DFT-LDA predicts that MgHg3Se4 in R3m has a volume of 27.6 Å³/atom. DFT (PBEsol) predicts that CoPd in P4/mmm has a density of states within about 0.2 eV of the Fermi level of 1.214 states/eV per atom, a mean Fermi velocity of 3.198 10⁵ m/s, a spin polarisation near the Fermi level of -75.92 % and a largest spin moment on one atom of 1.856 μB. Experiment gives CoPd (alloy, Fm-3m) an ordered moment of 2 μB (for Co, neutron diffuse scattering). GLLB-SC gives ScGaN2 in P3m1 (pressure: 3 GPa) a calculated band gap of 3.91 eV. PBEsol+SOC gives Al9Tl3N2 in P-3m1 a volume of 18.0 Å³/atom. HSE06 hybrid DFT predicts that Sc4C3 in I-43d (+1% equibiaxial strain in (001)) has a density of 3.780 g/cm³, a mean distance to the nearest neighbour of 2.245 Å, a shortest distance from Sc to its first shell of neighbours of 2.244 Å, a longest distance from Sc to its first shell of neighbours of 2.259 Å and a strain normal to the (001) plane of -0.595 %. rev-vdW-DF2 gives TaSn3S8 in P-3m1 a formation energy of -0.64 eV/atom. r2SCAN meta-GGA predicts that CuNbO3 in P21/c (-2% equibiaxial strain in (001)) has an onset of strong absorption (10 per μm) of 1.618 eV, a reflectance at 589 nm of 32.81 %, a refractive index at 589 nm of 3.122, an extinction coefficient at 589 nm of 1.263, a refractive index at 193 nm of 2.174 and an extinction coefficient at 193 nm of 1.366. evGW0@PBEsol predicts that C10H6F6N2O2 in P-1 has a calculated band gap of 5.73 eV. DFT (PBEsol) gives BaCaMg4P4 in Cmme a volume of 22.2 Å³/atom. HISS predicts that Sr2Ca2Si3GeN4 in Pm has a volume of 16.1 Å³/atom. rev-vdW-DF2 gives TaSe2 in R-3m a volume of 22.3 Å³/atom. Measurements on TaSe2 (P63/mmc) find a volume of 21.75 Å³/atom (diffraction). GAM predicts that Bi2WO6 in Aea2 (biaxially strained by -4.5% in the (001) plane, cell otherwise fixed) (remark: doubtful) has a hole mass (harmonic mean over directions) of 2.910 m_e. mBEEF gives La3HfN2 in I4/mmm a density of states within about 0.2 eV of the Fermi level of 0.875 states/eV per atom. r2SCAN meta-GGA predicts that La9Ru2Sn3 in P-3m1 has a density of 6.654 g/cm³, a mean distance to the nearest neighbour of 2.902 Å, a lattice constant a of 7.511 Å, a lattice constant c of 9.238 Å and a mean distance from the Ru site to its 6 nearest neighbours of 2.710 Å. HSE06 hybrid DFT gives HgBe3S3Te in P3m1 a calculated smallest direct gap of 1.327 eV. HSE06 hybrid DFT predicts that LaKF4 in P4/mmm (on the lattice of LaAgF4) has an electron effective mass of 0.76 m_e. DD-r2SCANH gives CdGeP2 chalcopyrite (+2.4% equibiaxial strain in (110)) an onset of strong absorption (10 per μm) of 2.263 eV, a reflectance at 589 nm of 35.98 %, a refractive index at 589 nm of 3.978, an extinction coefficient at 589 nm of 0.267, a refractive index at 193 nm of 1.756 and an extinction coefficient at 193 nm of 2.582. Experiment gives unstrained CdGeP2 (chalcopyrite, I-42d) a refractive index of 3.15 (at 10600 nm). r2SCAN+D3(BJ) gives Ni3Nb2S8 in P-3m1 (remark: not the ground state) a density of 3.972 g/cm³, a mean distance to the nearest neighbour of 2.315 Å, a lattice constant a of 7.155 Å, a lattice constant c of 5.831 Å and a mean distance from the Ni site to its 4 nearest neighbours of 2.443 Å. PET-OMat-S (machine-learned potential) predicts that NaLiCoS2 in Cm has a formation energy of -0.81 eV/atom. DFT (PBEsol) predicts that PbTaNO2 in P4/mmm (in the BaTaNO2 lattice) (remark: doubtful) has an electron effective mass of 0.47 m_e. HSE06 hybrid DFT predicts that AlB2-type TiB2 in P6/mmm (+2.4% uniaxial strain along [11-20]) has a volume of 8.5 Å³/atom. When unstrained TiB2 (P6/mmm) is measured, the volume is 8.55 Å³/atom (diffraction). r2SCAN meta-GGA predicts that Ge3Sn2SeTe4 in Imm2 (+3% biaxial strain in the (001) plane) has a calculated smallest direct gap of 0.187 eV. PET-OMat-S (machine-learned potential) predicts that Sc5RuAg4 in P4/mmm has a shear modulus (Hill average) of 34.34 GPa, a Young's modulus (Hill average) of 91.11 GPa, an elastic constant C11 of 128.3 GPa, an elastic constant C12 of 68.42 GPa, an elastic constant C13 of 71.48 GPa and an elastic constant C33 of 110.6 GPa. PBEsol+SOC predicts that Nd2CuO4 in I4/mmm has a magnetic moment of 0.79 μB/atom.